Simulation summary

Ca$_2$AlTaO$_6$ in P4/mmm, No. 123 was studied in DFT-LDA (remark: doubtful), where its mean electron mass equals 0.38 m_e.
SnZnSSe in Pmc2$_1$, No. 26 was studied in rVV10, where its density equals 4.456 g/cm³, its mean distance to the nearest neighbour equals 2.429 Å, its lattice constant a equals 4.013 Å, its lattice constant b equals 4.608 Å, its lattice constant c equals 11.89 Å and its mean distance from the Zn site to its 3 nearest neighbours equals 2.354 Å.
Within DFT (PBE), PdNi3Ge4 in Pm (+1% uniaxial strain along [010]) is found to have a volume of 14.5 Å³/atom.
Mg$_2$ZnO$_3$ in P-3m1, No. 164 was studied in r²SCAN+D4, where its calculated band gap equals 3.84 eV.
MgZnO$_2$ in R-3m, No. 166 (uniaxial [1-100] strain of +2%, laterally clamped) was studied in DFT (PBEsol), where its energy relative to the unstrained cell equals 3.334 meV/atom and its uniaxial stress, positive in tension equals 5.914 GPa.
Within DFT (PBEsol), Sc$_2$InGaO$_6$ in Cm, No. 8 (remark: doubtful) is found to have a hole mass (harmonic mean over directions) of 1.394 m_e.
Within MS2, Mo2SSe3 in P-6m2 (-0.75% biaxial strain in the (0001) plane) is found to have a hole mass (harmonic mean over directions) of 1.214 m_e.
Within DFT (PBEsol), hexagonal close-packed iridium (at a pressure of 15 GPa) is found to have a volume of 13.7 Å³/atom. As measured, Ir (Fm-3m) at ambient pressure has a volume of 14.15 Å³/atom (diffraction).
Within DFT (PBE), Mn2HgCd in Fm-3m (-1.2% uniaxial strain along [111]) is found to have a density of states within about 0.2 eV of the Fermi level of 0.573 states/eV per atom, a mean Fermi velocity of 4.070 10⁵ m/s, a largest spin moment on one atom of 3.751 μB, an energy relative to the unstrained cell of 1.378 meV/atom and a uniaxial stress, positive in tension of -1.982 GPa.
GeCO$_4$ in C2, No. 5 was studied in HSE06 hybrid DFT, where its calculated band gap equals 4.52 eV.
Within PW91, SnSi$_2$ in P6/mmm, No. 191 is found to have an energy of formation of 0.46 eV/atom.
PbSiBi$_2$ in R3m, No. 160 was studied in r²SCAN+rVV10, where its volume equals 34.2 Å³/atom.
SrCaTa$_2$O$_6$ in I-42m, No. 121 ((110)-plane biaxial strain: +3%) was studied in MACE-MPA-0 (machine-learned potential), where its energy relative to the unstrained cell equals 26.21 meV/atom and its mean in-plane stress, positive in tension equals 10.14 GPa.
Within PBE+D3(BJ), WMoO$_2$S$_2$ in P-6m2, No. 187 (at a pressure of 4 GPa) is found to have a lowest optical phonon at the zone centre (negative if imaginary) of 34.66 cm⁻¹.
Within PET-MAD-S 1.6 (machine-learned potential), TaPdGe in P4/nmm, No. 129 is found to have an energy of formation of -0.28 eV/atom.
hexagonal yttrium oxide sulfide was studied in GW (G0W0@PBE), where its calculated band gap equals 4.77 eV. In the lab, it shows a band gap of 4.6 eV.